formula	space group	system	functional	remark	result	expt.
MnIr3	Pm-3m	-	DFT (PBEsol)	-	density ρ 19.48 g/cm³; nearest-neighbor distance averaged over all atoms 2.670 Å; cell parameter a 3.776 Å; Mn-site bond length averaged over the 12 nearest neighbours 2.670 Å	-
hcp Co	P63/mmc	spins parallel	PBEsol+SOC	-	density of states within about 0.4 eV of the Fermi energy 1.038 states/eV per atom; largest local magnetic moment (spin contribution) 1.532 μ_B; maximum on-site orbital magnetic moment (absolute value) 0.066 μ_B	Co (P63/mmc): ordered moment 1.71 μB (powder, for Co)
hexagonal RbHgNO3Cl2	P6_3/mmc, #194	in the unit cell of CsHgNO3Cl2	HSE06 hybrid DFT	-	calculated electronic band gap 4.79 eV	-
tetragonal Cu2NiSn	P4/mmm, #123	-4.5% strain along [110], no Poisson relaxation	r²SCAN+rVV10	-	calculated electronic band gap 0.00 eV	-
orthorhombic V4Nb2MoWS16	Amm2, #38	-	HSE06 hybrid DFT	doubtful: it includes the strain energy of another functional's geometry	formation energy per atom -1.01 eV/atom	-
tetragonal MgAu2F12	P-4m2, #115	-	r²SCAN+D3(BJ)	-	volume 15.0 Å³/atom	-
orthorhombic MnFePtNi5	Amm2, #38	in the unit cell of MnFeCoNi5	PBEsol+DMFT	-	largest long-lived d-shell local moment in the paramagnetic state 3.428 μ_B; largest unscreened (instantaneous) d-shell local moment 3.615 μ_B	-
monoclinic PbHgSSe	P2/m, #10	-	TPSS	-	density of states within about 0.2 eV of the Fermi energy 0.238 states/eV per atom	-
tetragonal Rb2VCl2Br4	I4/mmm, #139	120° spin spiral	DFT (PBEsol)	-	density of states within about 0.4 eV of the Fermi energy 0.453 states/eV per atom; largest local magnetic moment (spin contribution) 1.035 μ_B; ΔE vs. the state converged from a ferromagnetic initial guess 20.32 meV per V atom	-
rhombohedral CdSnCl6	R-3, #148	-	PET-OMat-S (machine-learned potential)	-	bulk modulus B 19 GPa	-
B7N3P3As	Imm2	-	M06	-	calculated direct band gap 2.239 eV	-
orthorhombic ZrCo5NiGe6	Cmm2, #35	(010)-plane biaxial strain: -1%	DFT (PBEsol)	-	density of states within about 0.4 eV of the Fermi energy 0.707 states/eV per atom; spin polarization near the Fermi level 1.12 %; largest local magnetic moment (spin contribution) 0.148 μ_B; strain-induced change in total energy 3.470 meV atom⁻¹; mean in-plane stress σ∥ (positive = tensile) -4.271 GPa	-
tetragonal GeSi3	P-4m2, #115	-	r2SCAN meta-GGA	-	shear modulus (VRH average) 66.33 GPa; Young's modulus E in the Hill approximation 160.1 GPa; C11 188.2 GPa; C12 28.23 GPa; C13 57.28 GPa	-
triclinic C4H12I4N2	P-1, #2	under an applied pressure of 3 GPa	r²SCAN+rVV10	-	volume 12.3 Å³/atom	C4H12I4N2 (P-1) at ambient pressure: volume 14.31 Å³/atom (85 K, diffraction)
zircon-type ScVO4	I41/amd	-1.2% uniaxial strain along [001]	r²SCANh	-	calculated electronic band gap 3.99 eV	unstrained ScVO4 (I41/amd): optical gap 3.49 eV (77 K, lowest band of the luminescence excitation spectrum)
C3BrN	P21/m	at 4 GPa	HSE06+D3	-	calculated electronic band gap 4.17 eV	-
monoclinic Mg2Ni2Si3	C2/m, #12	[100] axis strained uniaxially by -1%	TM	-	density of states within about 0.2 eV of the Fermi energy 0.296 states/eV per atom	-
Ti6CrOsRu4	Immm	-	r2SCAN meta-GGA	doubtful	volume 14.5 Å³/atom	-
tetragonal Fe3Ni	P4/mmm, #123	-	r2SCAN meta-GGA	doubtful	Fermi velocity averaged over the Fermi surface 3.390 10⁵ m/s	-
cubic TaNiCo4	F-43m, #216	-	optB88-vdW	-	magnetization M 0.63 μB/atom	-
tetragonal Ba2TlSbO6	P4/mmm, #123	P4/mmm ordering, 67% unlike pairs	DFT (PBEsol)	-	density of states within about 0.4 eV of the Fermi energy 0.108 states/eV per atom; total energy with respect to the Fm-3m-ordered phase 12.35 meV atom⁻¹	-
TaW2Mo3Co7	R3m	-	DFT (PBEsol)	-	volume 12.5 Å³/atom	-
Pt2Si3	P63/mmc	+2% biaxial strain in the (10-10) plane	SevenNet-l3i5 (machine-learned potential)	-	strain-induced change in total energy 2.796 meV atom⁻¹; mean in-plane stress σ∥ (positive = tensile) 1.564 GPa	-
tetragonal Ba2HfSe4	I4/mmm, #139	-	HSE06 hybrid DFT	-	calculated electronic band gap 1.16 eV	-